Simulation summary

[LDA] Mg3YZn3 in P63/m, (0001) surface, 11.4 Å film (remark: doubtful: it includes the strain energy of another functional's geometry): surface formation energy = 1.12 J m⁻²
[PBEsol] Hf4Ta4Ga3Si in P2: mean atomic volume = 17.4 Å3/atom
[rev-vdW-DF2] HfNbV2C4 in R3m, substitutional B impurity at the C site (B_C) (site 8 of 8), 12.5% B: mean density of states in a window of roughly ±0.4 eV centred on EF = 0.422 states/eV per atom
[HSE06] TiV2C2 in R-3m, (11-20) surface, 10.3 Å film: mean density of states in a window of roughly ±0.2 eV centred on EF = 0.338 states/eV per atom
[r2SCAN] Rb2TeCl4I2 in I4/m: average electron effective mass = 0.66 m₀
[r2SCAN] Hf4C3O in Cmmm, neutral vacancy on the C sublattice (V_C) (site 1 of 2), 32-atom cell: mean density of states in a window of roughly ±0.4 eV centred on EF = 0.262 states/eV per atom
[HSE06] SrGaNbO5 in C2/c: onset of the high-absorption region (α ≥ 10/μm) = 5.369 eV, reflectance at 589 nm = 10.44 %, optical constant n at 589 nm = 1.954, k at 589 nm = 0.000, optical constant n at 193 nm = 2.040, k at 193 nm = 1.087
[HSE06] AgNO3 in P21212: mean atomic volume = 14.1 Å3/atom; vs experiment: AgNO3 (Pbca): volume = 12.97 Å³/atom (diffraction)